We ran PBEsol on tetragonal At$_{2}$Cl$_{2}$Cs$_{2}$Ge (I4/mmm) and found that its atomic volume is 38.5 Å³/atom. We ran LDA on ilmenite-type O$_{3}$SnZn (+1% strain along the [0001] axis, no transverse cell relaxation) and found that its calculated E$_{g}$^dir is 1.405 eV. Experimentally, unstrained O3SnZn (R-3) has a band gap of 3.7 eV (powder, optical absorption). We ran PBEsol on V₂GaC MAX phase (biaxially strained by +2.4% in the (101̄0) plane, cell otherwise fixed) and found that its calculated band gap E$_{g}$ is 0.00 eV. We ran PBEsol on trigonal As$_{2}$B$_{7}$InP$_{6}$ (P3m1) and found that its atomic volume is 13.6 Å³/atom. We ran r2SCAN on orthorhombic CuPd$_{2}$Pt$_{2}$ (Cmcm) and found that its heat of formation is -0.07 eV/atom. When orthorhombic Br$_{2}$Li$_{5}$N (Immm) (under biaxial strain of -1.5% in the (001) plane) is calculated with DD-RSH-CAM, the calculated band gap E$_{g}$ is 4.48 eV. We ran PBEsol on monoclinic PdTe$_{4}$Ti$_{2}$ (C2/m) and found that its atomic volume is 23.0 Å³/atom. When triclinic C$_{9}$H$_{11}$NO$_{3}$ (P1) (at 2 gigapascals) is calculated with GW (G₀W₀@r2SCAN), the calculated E$_{g}$^dir is 5.740 eV.